Simulation summary

Within GGA-PBE, ordered Al$_{0.5}$In$_{0.5}$N (P4/mmm, no. 123) is found to have a volume of 11.0 A^3/atom. Within SevenNet-0 (machine-learned potential), YSc2N3 (Immm) is found to have a volume of 12.6 A^3/atom. Within GGA-PBE, AsGaInP (P3m1, no. 156) is found to have a volume of 25.3 A^3/atom. Within GGA-PBE, CaH$_4$Pb (Pmn2$_1$, no. 31) is found to have a volume of 13.4 A^3/atom. Within PET-OMat-S (machine-learned potential), AgAl3 (R-3m) is found to have a volume of 16.7 A^3/atom. When SbSeI (Pnma) is measured, the volume is 31.15 Å³/atom (diffraction). Within PET-MAD-S 1.6+D3(BJ) (machine-learned potential), antimony selenoiodide (Pnma, no. 62) is found to have a volume of 31.9 A^3/atom. AlCu$_2$O$_4$Sc (P$\bar{3}$m1, no. 164) was studied in DFT-LDA, where its volume equals 11.0 A^3/atom. yttrium hafnate (C2/m, no. 12) was studied in r²SCAN, where its volume equals 16.2 A^3/atom. Nb4FeSe8 (C2/m) was studied in PBE+D3(BJ), where its volume equals 18.9 A^3/atom. FeNiPd (Imm2, no. 44) was studied in MACE-MPA-0 (machine-learned potential), where its volume equals 13.0 A^3/atom. Measurements on NiTa2 (I4/mcm) find a volume of 15.69 Å³/atom (diffraction). Within DFT-LDA, CuAl2-type NiTa$_2$ is found to have a volume of 14.9 A^3/atom. In3Sn (I4/mmm) was studied in GGA-PBE, where its volume equals 27.7 A^3/atom. Within r²SCAN, TiW (P2$_1$/m, no. 11) is found to have a volume of 16.1 A^3/atom. Ca$_2$IN (R$\bar{3}$m, no. 166) was studied in DFT-LDA, where its volume equals 21.5 A^3/atom. Experimentally, AlAs (F-43m) has a volume of 22.67 Å³/atom (diffraction). Within GGA-PBE, cubic aluminum arsenide is found to have a volume of 23.5 A^3/atom. As measured, BaTiO3 (Pm-3m) has a volume of 12.86 Å³/atom (diffraction). cubic barium titanate was studied in GGA-PBE, where its volume equals 13.1 A^3/atom.